{"formula": "fcc Co", "xc": "PBE", "bulk modulus [GPa]": 215, "experiment": "bulk modulus = 182 GPa (300 K)"}
{"formula": "cubic SrF2", "sg": "Fm-3m", "xc": "PBE", "bulk modulus [GPa]": 65, "experiment": "bulk modulus = 70.6 GPa (260 K, from single-crystal elastic constants)"}
{"formula": "rock-salt NbC", "sg": "Fm-3m", "xc": "SevenNet-l3i5 (machine-learned potential)", "bulk modulus [GPa]": 297, "experiment": "bulk modulus = 296 GPa"}
{"formula": "AlZrN2", "sg": "P-3m1, No. 164", "xc": "SevenNet-l3i5 (machine-learned potential)", "bulk modulus [GPa]": 218}
{"formula": "beta-GaN", "xc": "MACE-MPA-0 (machine-learned potential)", "bulk modulus [GPa]": 153, "experiment": "GaN (P63mc): bulk modulus = 200 GPa (recommended rounded value)"}
{"formula": "SnSi3O8", "sg": "Immm, No. 71", "xc": "PBEsol", "bulk modulus [GPa]": 256}
{"formula": "L12 PbPt3", "sg": "Pm-3m, No. 221", "xc": "PET-OMAD-S (machine-learned potential)", "bulk modulus [GPa]": 186}
{"formula": "AlP", "sg": "F-43m, No. 216", "case": "fixed AlAs cell", "xc": "PBEsol", "bulk modulus [GPa]": 53, "experiment": "unstrained AlP (F-43m): bulk modulus = 95 GPa"}
{"formula": "Ge3Si7", "sg": "R3m, No. 160", "xc": "GFN1-xTB (tight binding)", "bulk modulus [GPa]": 81}
{"formula": "Li2In2SeS3", "sg": "C2", "xc": "PET-MAD-S 1.6 (machine-learned potential)", "bulk modulus [GPa]": 39}
{"formula": "PtCo3Fe4", "sg": "Im-3m, No. 229", "xc": "PBEsol", "bulk modulus [GPa]": 220}
{"formula": "FeBiSr2O6", "sg": "Fm-3m, No. 225", "xc": "r2SCAN", "remark": "not the ground state", "bulk modulus [GPa]": 149}
{"formula": "BaCa2Ti3O9", "sg": "Cmmm", "xc": "rigid-ion Morse (force field)", "bulk modulus [GPa]": 172}
{"formula": "Sn8AuNi", "sg": "C222, No. 21", "xc": "SevenNet-l3i5 (machine-learned potential)", "bulk modulus [GPa]": 46}
{"formula": "C15 Al2Ca", "sg": "Fd-3m, No. 227", "xc": "PET-OMat-S (machine-learned potential)", "bulk modulus [GPa]": 54, "experiment": "bulk modulus = 47 GPa"}
{"formula": "lonsdaleite-type Sn", "xc": "r2SCAN", "bulk modulus [GPa]": 43, "experiment": "Sn (I41/amd): bulk modulus = 52 GPa (polycrystal, annealed, commercial purity)"}
{"formula": "HfSnGe2", "sg": "P-4m2, No. 115", "xc": "PET-OMat-S (machine-learned potential)", "bulk modulus [GPa]": 53}
{"formula": "TiHfBr8", "sg": "P2, No. 3", "xc": "SevenNet-l3i5+D3(BJ) (machine-learned potential)", "bulk modulus [GPa]": 12}
{"formula": "PbCd2GeO6", "sg": "R3, No. 146", "xc": "PET-OMat-S (machine-learned potential)", "bulk modulus [GPa]": 127}
{"formula": "Ge11Si", "sg": "Cm, No. 8", "xc": "PBEsol", "bulk modulus [GPa]": 71}
{"formula": "CuAu-ordered InGaSb2", "sg": "P-4m2", "xc": "LDA", "bulk modulus [GPa]": 51}
{"formula": "Ni2PtCoSi4", "sg": "Pm, No. 6", "xc": "SevenNet-0 (machine-learned potential)", "bulk modulus [GPa]": 166}
{"formula": "ZnSiN2", "sg": "P-6m2, No. 187", "xc": "rVV10", "bulk modulus [GPa]": 106}
{"formula": "zinc-blende GaSb", "sg": "F-43m", "xc": "PET-OMat-S (machine-learned potential)", "bulk modulus [GPa]": 46, "experiment": "bulk modulus = 57 GPa (zincblende)"}
{"formula": "SnZnSi2O7", "sg": "C2, No. 5", "xc": "PBEsol", "bulk modulus [GPa]": 164}
{"formula": "cubic PbTiO3", "sg": "Pm-3m", "xc": "PBE", "bulk modulus [GPa]": 173, "experiment": "PbTiO3 (tetragonal perovskite, P4mm): bulk modulus = 85.7 GPa (X-ray diffraction)"}
{"formula": "PbSi3C4", "sg": "P-43m", "xc": "PET-OMAD-S (machine-learned potential)", "bulk modulus [GPa]": 179}
{"formula": "ZrPbLa2O6", "sg": "R-3, No. 148", "xc": "SevenNet-l3i5 (machine-learned potential)", "bulk modulus [GPa]": 87}
{"formula": "ZnHg2Te3", "sg": "C2, No. 5", "xc": "PBEsol", "bulk modulus [GPa]": 35}
{"formula": "cubic PbZrO3", "sg": "Pm-3m", "xc": "MACE-MPA-0 (machine-learned potential)", "bulk modulus [GPa]": 160, "experiment": "PbZrO3 (orthorhombic (I), Pbam): bulk modulus = 154 GPa (Birch-Murnaghan fit with K' fixed at 4, high-pressure X-ray diffraction)"}
{"formula": "MgSrSe2", "sg": "R-3m, No. 166", "xc": "PBEsol", "bulk modulus [GPa]": 54}
{"formula": "B2 CoFe", "sg": "Pm-3m", "xc": "EAM (force field)", "bulk modulus [GPa]": 188, "experiment": "bulk modulus = 188 GPa (300 K)"}